Calculated properties

Pb2ZrNbO6 (P4/mmm), -1.2% uniaxial strain along [100] | PET-OMAD-S (machine-learned potential) | energy relative to the unstrained structure 0.758 meV per atom | tension-positive uniaxial stress -1.515 GPa
VMn₂Al (P4/mmm) | DFT (LDA) (remark: doubtful) | electronic DOS in a window of about ±0.4 eV centered on the Fermi energy 0.736 states/eV per atom | largest local magnetic moment (spin contribution) 1.273 Bohr magnetons [expt.: VMn2Al (Fm-3m): ordered moment = 1.5 μB (for Mn, give or take 0.3, by neutron diffraction)]
GaBNAs (P3m1), under 1.5 GPa | LDA+SOC | electronic DOS in a window of about ±0.2 eV centered on the Fermi energy 0.208 states/eV per atom
MnFeCoNi5 (Pmmm) | DFT-PBEsol | net magnetic moment μ 1.27 μ_B/atom
Mo₃ReS₈ (P6̄m2), under 6 GPa | r²SCAN+D3(BJ)-ATM | mean atomic volume 16.4 Å³/atom
VNbCN (P3m1) | RPBE | electronic DOS in a window of about ±0.2 eV centered on the Fermi energy 0.651 states/eV per atom | ⟨vF⟩ 2.786 10⁵ m/s
CuGaAsCl, sheet, on the lattice of CuScAsCl | DFT (LDA) | mean nearest-neighbour (NN) spacing 2.351 Å | thickness between the outermost atoms 3.722 Å | average nearest-neighbor distance at the 7-coordinate Ga site 2.610 Å
ordered MgSn₀.₅Ge₀.₅O₃ (R3) | rigid-ion Morse (force field) | elastic constant C44 84.34 GPa | Poisson's ratio (Voigt–Reuss–Hill average) 0.287 | polycrystalline longitudinal sound velocity 7.402 km s⁻¹ | polycrystalline transverse sound velocity 4.044 km s⁻¹ | Debye characteristic temperature from elastic data 612.5 K
Hf₂ZrGeO₈ (P4̄2m) | AM05 (remark: doubtful: it includes the strain energy of another functional's geometry) | heat of formation -3.10 eV/atom
Mo3Ni (Pm-3m), on the lattice of Fe3Ni | DFT-PBE (remark: doubtful) | electronic DOS in a window of about ±0.2 eV centered on the Fermi energy 0.536 states/eV per atom
ordered Mg₀.₇₅Zn₀.₂₅Te (Cmmm) | DFT-r2SCAN | mean atomic volume 26.0 Å³/atom
Ni₃Ag₃Sn₂ (Pm), +3.6% isotropic strain within the (001) plane | DFT-PBEsol | electronic DOS in a window of about ±0.2 eV centered on the Fermi energy 0.478 states/eV per atom